Calculated properties

| compound | space group | system | experiment | theory | remark | result |
|---|---|---|---|---|---|---|
| C5Ta4V5W | No. 156 | zirconium-on-tantalum substitution (site 2 of 4), 8.33% Zr-doped | - | DFT-PBEsol | - | DOS near EF (about ±0.4 eV) 0.508 states/eV per atom |
| magnesium metasilicate perovskite | - | platinum-on-magnesium substitution, substituted fraction x = 1/8 | - | mBEEF | doubtful: it includes the strain energy of another functional's geometry | substitutional energy 9.90 eV |
| Sc10Ga3Bi3 | P-62m | neutral Bi interstitial, 32-atom cell, from the pure elements | - | DFT (r2SCAN) | - | formation enthalpy -0.33 eV |
| PbSe4Sn3 | No. 65 | neutral oxygen interstitial, 32-site supercell, all Δμ = 0 relative to the elemental phases | - | DFT (LDA) | doubtful: it includes the strain energy of another functional's geometry | formation enthalpy -0.87 eV |
| CaGa2Pt2 | No. 129 | neutral platinum-on-calcium antisite defect, 30-site supercell | - | DFT-PBEsol | - | DOS near EF (about ±0.4 eV) 0.385 states/eV per atom |
| LaB2C2 | P4/mbm | - | - | DFT (r2SCAN) | - | calculated energy band gap 0.00 eV |
| Ga3Al2P5 | Imm2 | (100) surface, 3.9 Å film | - | DFT (r2SCAN) | - | specific surface energy 0.76 J/m2 |
| Cu2In2NiPdZr2 | No. 115 | silver-on-nickel substitution, substituted fraction x = 1/4 | - | DFT-PBEsol | - | DOS near EF (about ±0.4 eV) 0.386 states/eV per atom |
| hexagonal Pd2Ge | P-62m | Bi substituting for Ge (site 1 of 2), 5.56% Bi | - | DFT (r2SCAN) | - | a 6.749 Å; length of lattice vector c 3.486 Å; mean distance between the dopant and its 9 nearest neighbours 2.705 Å; per-atom volume change ΔV/V0 1.627 % |
| Ag2AlCuSc4 | No. 166 | gold-on-silver substitution, substituted fraction x = 1/8 | - | r2SCAN+D3(BJ)+SOC | doubtful: it includes the strain energy of another functional's geometry | substitutional energy -1.34 eV |
| NaInP | C2/m | neutral P interstitial, 36-atom cell, from the pure elements | - | r2SCAN+rVV10 | doubtful | formation enthalpy 1.01 eV |
| FeMg4Rh5 | No. 123 | (101) facet, thickness t = 9.0 Å | - | hybrid DFT (HSE06) | - | DOS near EF (about ±0.2 eV) 0.289 states/eV per atom; electron spin polarization in an energy window around EF -11.69 %; maximum site-projected spin moment 3.704 μB |
| Ba3MnO9Sn2 | No. 164 | bismuth-on-tin substitution, substituted fraction x = 1/4 | - | PBEsol+U | - | total spin magnetic moment of the cell 6.922 μB; maximum site-projected spin moment 3.372 μB |
| Ga2HfZr | No. 109 | (110) facet, thickness t = 5.4 Å | - | HISS | - | DOS near EF (about ±0.2 eV) 0.577 states/eV per atom |
| CGe3 | No. 166 | (11-20) facet, thickness t = 3.6 Å | - | hybrid DFT (HSE06) | - | VBM depth below vacuum 4.67 eV |
| USi3 | Pm-3m | (111) surface, 11.5 Å film | - | N12 | - | DOS near EF (about ±0.2 eV) 1.141 states/eV per atom |
| AsIn5P2Sb2 | No. 22 | germanium-on-indium substitution (next to 4 Sb), substituted fraction x = 1/15 | - | MS-PBEl | - | calculated gap between the highest occupied and lowest unoccupied levels 0.000 eV |
| Ni5Al3 | Pbam | (100) surface, 7.4 Å film | - | r2SCAN+rVV10 | - | electron work function 4.50 eV |
| Al5As7Ga3P | No. 6 | neutral native gallium interstitial, 32-site supercell, all Δμ = 0 relative to the elemental phases | - | DFT (LDA) | doubtful: it includes the strain energy of another functional's geometry | formation enthalpy 2.49 eV |
| HfWSi | Pnma | Al substituting for W, 1 in 8 | - | hybrid DFT (HSE06) | - | substitutional energy 0.63 eV |
| AuSbSn3 | No. 14 | (010) facet, thickness t = 6.7 Å | - | hybrid DFT (HSE06) | - | electron work function 4.33 eV |
| AcOPZn | No. 166 | - | - | DFT (r2SCAN) | - | calculated maximum gap around the Fermi energy 1.212 eV; calculated gap between the highest occupied and lowest unoccupied levels 1.212 eV |
| BiHfSbZr | No. 164 | (11-20) facet, thickness t = 6.2 Å | - | HSE12s | - | electron work function 4.14 eV |
| PdAu2Al6 | Immm | (001) surface, 6.3 Å film | - | MS0 | doubtful | DOS near EF (about ±0.2 eV) 0.444 states/eV per atom |
| F6MoSr | No. 87 | (110) facet, thickness t = 13.0 Å | - | BEEF-vdW | - | total magnetic moment per atom 0.16 μB/atom |
| PbSSe5Sn5 | No. 8 | - | - | DFT-PBEsol | - | density 6.490 g/cc; mean nearest-neighbour (NN) spacing 2.925 Å; a 7.271 Å; lattice constant b 12.60 Å; length of lattice vector c 7.273 Å; ∠(a, c) of the conventional cell 109.5 degrees |
| Cl2KRb | No. 225 | (110) facet, thickness t = 10.8 Å | - | hybrid DFT (HSE06) | - | mean nearest-neighbour (NN) spacing 3.288 Å; film thickness t from the outermost nuclear positions 8.383 Å; separation of the closest pair of atoms 3.217 Å |
| CIn2La6O | No. 225 | - | - | HSEsol | - | DOS near EF (about ±0.4 eV) 0.401 states/eV per atom |
| Cu4MgSc2Y | No. 166 | neutral yttrium-on-magnesium antisite defect, 32-site supercell, all Δμ = 0 relative to the elemental phases | - | PET-MAD-S 1.6 (machine-learned potential) | - | formation enthalpy 0.07 eV |
| OPbYb3 | No. 221 | scandium-on-ytterbium substitution, 4.17% Sc-doped | - | hybrid DFT (HSE06) | doubtful | DOS near EF (about ±0.4 eV) 0.085 states/eV per atom |
| rutile germanium dioxide | No. 136 | sodium-on-germanium substitution, substituted fraction x = 1/16 | undoped GeO2 (rutile, P42/mnm): band gap 4.68 eV (10 K, optical absorption) | hybrid DFT (HSE06) | - | calculated maximum gap around the Fermi energy 2.148 eV; calculated gap between the highest occupied and lowest unoccupied levels 0.037 eV; total spin magnetic moment of the cell 3 μB; maximum site-projected spin moment 0.554 μB |
| Bi2SeTe2 | No. 11 | (010) facet, thickness t = 8.7 Å | - | DFT (LDA) | doubtful: it includes the strain energy of another functional's geometry | specific surface energy 0.39 J/m2 |